- NiSbSe4 in P2/m: PET-OMat-S (machine-learned potential) (remark: doubtful: it relaxed to a cell whose proportions differ from the given one's by over 8%; without LO-TO splitting) highest phonon wavenumber at q = 0 (without LO–TO splitting) 242 cm⁻¹
- NaCl-type tin selenide: PBEsol (remark: without LO-TO splitting) highest phonon wavenumber at q = 0 (without LO–TO splitting) 39 cm⁻¹
- B5NP2As2 in R3m: PET-OMAD-S (machine-learned potential) (remark: without LO-TO splitting) highest phonon wavenumber at q = 0 (without LO–TO splitting) 975 cm⁻¹
- fluorite-type CoSi2 in Fm-3m, +2% uniaxial strain along [111]: PBE (remark: without LO-TO splitting) highest phonon wavenumber at q = 0 (without LO–TO splitting) 330 cm⁻¹
- Sn₂SSe in R3̄m, no. 166: LDA (remark: without LO-TO splitting) highest phonon wavenumber at q = 0 (without LO–TO splitting) 187 cm⁻¹
- orthorhombic germanium monosulfide: r²SCAN+rVV10 (remark: without LO-TO splitting) highest phonon wavenumber at q = 0 (without LO–TO splitting) 340 cm⁻¹
- Ga₄P₃As in Amm2, no. 38: PBEsol (remark: without LO-TO splitting) highest phonon wavenumber at q = 0 (without LO–TO splitting) 356 cm⁻¹
- TaGe in F-43m: MACE-MPA-0 (machine-learned potential) (remark: without LO-TO splitting) highest phonon wavenumber at q = 0 (without LO–TO splitting) 185 cm⁻¹
- AuCu3-type Pd₃Mg: PET-OMAD-S (machine-learned potential) (remark: without LO-TO splitting) highest phonon wavenumber at q = 0 (without LO–TO splitting) 261 cm⁻¹
- GaAlNP in Pmm2, no. 25: PET-MAD-S 1.6 (machine-learned potential) (remark: without LO-TO splitting) highest phonon wavenumber at q = 0 (without LO–TO splitting) 576 cm⁻¹
- NiCu₂Al₅ in Pmm2, no. 25: EAM (force field) (remark: doubtful: it relaxed to a cell whose proportions differ from the given one's by over 8%; without LO-TO splitting) highest phonon wavenumber at q = 0 (without LO–TO splitting) 292 cm⁻¹
- ScInO₃ in R32, no. 155: PBEsol (remark: without LO-TO splitting) highest phonon wavenumber at q = 0 (without LO–TO splitting) 612 cm⁻¹
- lanthanum diiodide, two-dimensional structure: PBE (remark: without LO-TO splitting) highest phonon wavenumber at q = 0 (without LO–TO splitting) 134 cm⁻¹
- Ga2AlN3 in P3m1: PBEsol (remark: without LO-TO splitting) highest phonon wavenumber at q = 0 (without LO–TO splitting) 746 cm⁻¹
- lithium monoarsenide in P6₃/mmc, no. 194: PET-OMAD-S (machine-learned potential) (remark: without LO-TO splitting) highest phonon wavenumber at q = 0 (without LO–TO splitting) 586 cm⁻¹
- Mg₂SnSe₃ in Immm, no. 71: r2SCAN (remark: without LO-TO splitting) highest phonon wavenumber at q = 0 (without LO–TO splitting) 238 cm⁻¹
- GaAl2Sb3 in I-4m2, +1% uniaxial strain along [001], other dimensions held: MACE-MPA-0 (machine-learned potential) (remark: without LO-TO splitting) highest phonon wavenumber at q = 0 (without LO–TO splitting) 289 cm⁻¹
- WTe2, sheet, +3% biaxial strain in its plane: PBE (remark: without LO-TO splitting) highest phonon wavenumber at q = 0 (without LO–TO splitting) 233 cm⁻¹
- hcp rhodium: revPBE (remark: without LO-TO splitting) highest phonon wavenumber at q = 0 (without LO–TO splitting) 231 cm⁻¹
- RuCuAl₂ in P4/mmm, no. 123: PET-OMat-S (machine-learned potential) (remark: without LO-TO splitting) highest phonon wavenumber at q = 0 (without LO–TO splitting) 412 cm⁻¹
- InAlO₃ in R3c, no. 161: PBEsol (remark: without LO-TO splitting) highest phonon wavenumber at q = 0 (without LO–TO splitting) 675 cm⁻¹
- CrNbO4 in Cmmm, on the lattice of TiNbO4: PBE (remark: without LO-TO splitting) highest phonon wavenumber at q = 0 (without LO–TO splitting) 647 cm⁻¹
- K₃Ta₂NbO₉ in P4/mmm, no. 123, +6.75% shear strain between [100] and [001]: SevenNet-l3i5 (machine-learned potential) (remark: without LO-TO splitting) highest phonon wavenumber at q = 0 (without LO–TO splitting) 784 cm⁻¹
- hcp silver: EAM (force field) (remark: without LO-TO splitting) highest phonon wavenumber at q = 0 (without LO–TO splitting) 172 cm⁻¹
- HfNbGeO6 in Imm2: MACE-MPA-0 (machine-learned potential) (remark: without LO-TO splitting) highest phonon wavenumber at q = 0 (without LO–TO splitting) 626 cm⁻¹
- ZrSiC₂ in P6₃mc, no. 186: PET-OMAD-S (machine-learned potential) (remark: without LO-TO splitting) highest phonon wavenumber at q = 0 (without LO–TO splitting) 809 cm⁻¹
- SiPN₃ in Amm2, no. 38: PET-OMat-S (machine-learned potential) (remark: without LO-TO splitting) highest phonon wavenumber at q = 0 (without LO–TO splitting) 1114 cm⁻¹
- LiBeAs in P4/nmm, no. 129: PBE (remark: without LO-TO splitting) highest phonon wavenumber at q = 0 (without LO–TO splitting) 554 cm⁻¹
- rock-salt AlAs in Fm-3m: r2SCAN (remark: without LO-TO splitting) highest phonon wavenumber at q = 0 (without LO–TO splitting) 176 cm⁻¹ [experiment: AlAs (zinc blende, F-43m): highest zone-centre phonon = 363 cm⁻¹ (Raman)]
- La₃Sc₃Tl₂C₂ in P4̄m2, no. 115: PET-OMat-S (machine-learned potential) (remark: without LO-TO splitting) highest phonon wavenumber at q = 0 (without LO–TO splitting) 495 cm⁻¹
- Ag₂Ga₂TeSe₃ in Fmm2, no. 42: PBEsol (remark: without LO-TO splitting) highest phonon wavenumber at q = 0 (without LO–TO splitting) 250 cm⁻¹
- tetragonal zircon BiVO4 in I41/amd, at 6 GPa: PBEsol (remark: without LO-TO splitting) highest phonon wavenumber at q = 0 (without LO–TO splitting) 893 cm⁻¹ [experiment: BiVO4 (I41/amd) at ambient pressure: highest zone-centre phonon = 858 cm⁻¹ (Raman)]